Simulation summary

## SiO2 in No. 46, uniaxial strain ∥ [100]: +1.5%
Tersoff (force field) results
average volume per atom: 18.8 Å³ per atom
experiment: unstrained SiO2 (P3221): volume 13.03 Å³/atom (diffraction)

## B2 LaZn
CHGNet 0.3.0 (machine-learned potential) results
average volume per atom: 26.5 Å³ per atom
experiment: volume 26.37 Å³/atom (diffraction)

## Zr2PtAg in No. 123
RPBE results
average volume per atom: 20.0 Å³ per atom

## As2S3 in No. 12
PBE+D3(BJ) results
average volume per atom: 20.5 Å³ per atom
experiment: As2S3 (P21/c): volume 23.38 Å³/atom (diffraction)

## LaCuOS in No. 129
PBE+D3(BJ) results
average volume per atom: 16.6 Å³ per atom
experiment: volume 17.00 Å³/atom (diffraction)

## Ge2SbInTe5 in No. 156
LDA results
average volume per atom: 28.2 Å³ per atom

## SiC in No. 194
GFN1-xTB (tight binding) results
average volume per atom: 17.4 Å³ per atom
experiment: SiC (R3m): volume 10.36 Å³/atom (diffraction)

## Cd3Zn3S5Se in P3m1
MACE-MPA-0 (machine-learned potential) results
average volume per atom: 23.8 Å³ per atom